Simulation summary

Task: estimate the PBEsol+DMFT result for RuPSe (space group No. 14).
Answer: theoretical bandgap 0.24 eV

Task: estimate the DFT-LDA result for sodium hydrosulfide (space group No. 11) (constrained to the NaHSe lattice).
Answer: theoretical bandgap 2.75 eV

Task: estimate the DD-RSH-CAM result for orthorhombic lanthanum gallate (space group No. 62) (applied [001]–[010] shear of +3%).
Answer: theoretical bandgap 6.72 eV
In the lab, unstrained LaGaO3 (Pnma) shows a band gap of 4.4 eV.

Task: estimate the DD-PBE0 result for zinc silicon nitride (space group No. 156) (under uniaxial strain of +1.5% in the [11-20] direction, other dimensions fixed).
Answer: theoretical bandgap 1.98 eV

Task: estimate the QSGW result for germylrubidium (space group No. 160).
Answer: theoretical bandgap 3.68 eV

Task: estimate the r2SCAN meta-GGA result for NiTaHfSi3 (space group No. 38).
Answer: theoretical bandgap 0.00 eV

Task: estimate the HSE06 hybrid DFT result for BiNiBaO6 (space group No. 149).
Answer: theoretical bandgap 0.00 eV

Task: estimate the WC result for Cd2Zn2S3Se (space group Cmm2) (+3.6% uniaxial strain along [010], other dimensions held).
Answer: theoretical bandgap 0.92 eV

Q: What does HSE06+D3 give for AlAsSiS (space group P3m1)?
A: The theoretical bandgap is 1.93 eV.

Q: What does HISS give for Nb2CuSi2 (space group Immm)?
A: The theoretical bandgap is 0.00 eV.

Task: estimate the MS-B86bl result for AlZnPd2 (space group No. 123).
Answer: theoretical bandgap 0.00 eV

Task: estimate the r2SCAN meta-GGA result for ZnBaSi3 (space group No. 119) (constrained to the BaZnAl3 lattice).
Answer: theoretical bandgap 0.00 eV

Q: What does HSE06 hybrid DFT give for Au4LaCa (space group No. 44)?
A: The theoretical bandgap is 0.00 eV.

Task: estimate the TASK result for Sc2MgGeN4 (space group No. 121) (constrained to the MgSc2SiN4 lattice).
Answer: theoretical bandgap 4.02 eV

Q: What does MGGAC give for PbTlTeBr (space group No. 160)?
A: The theoretical bandgap is 1.47 eV.

Q: What does DFT-LDA give for ZnCdMgTe2Se (space group No. 5)?
A: The theoretical bandgap is 1.14 eV.

Q: What does PBE0 give for Hg3Pb3SeTe5 (space group No. 25) (constrained to the Cd3Hg3SeTe5 lattice)?
A: The theoretical bandgap is 1.49 eV.

Q: What does mTASK give for GaInI6 (space group No. 5)?
A: The theoretical bandgap is 2.20 eV.

Q: What does GW (G0W0@r2SCAN) give for SnGeO4 (space group No. 119) (-2.4% (001) biaxial strain, out-of-plane dimension fixed)?
A: The theoretical bandgap is 4.10 eV.

Task: estimate the PBEsol+D3(BJ) result for AuPS2 (space group Cm).
Answer: theoretical bandgap 0.31 eV

Task: estimate the DFT-LDA result for Rh5Au4 (space group I4/mmm).
Answer: theoretical bandgap 0.00 eV

Task: estimate the HSE06 hybrid DFT result for TiHfSb (space group No. 129).
Answer: theoretical bandgap 0.00 eV

Q: What does HSE06 hybrid DFT give for Al3InN3P (space group No. 6)?
A: The theoretical bandgap is 0.72 eV.

Q: What does r2SCAN meta-GGA give for BaSrSb (space group P4/nmm)?
A: The theoretical bandgap is 0.00 eV.